| crystal | space group | lab value | functional | optical birefringence | refractive index |
|---|---|---|---|---|---|
| orthorhombic cesium lead trifluoride (CsPbF3) | Amm2, no. 38 | CsPbF3 (Pm-3m): refractive index = 1.599 (powder, at 589 nm, grain immersion) | r²SCAN, of the electrons alone, at long wavelengths | 0.014 | 1.685 |
| tetragonal barium cyanamide | - | - | HSE06, of the electrons alone, at long wavelengths | 0.195 | 1.896 |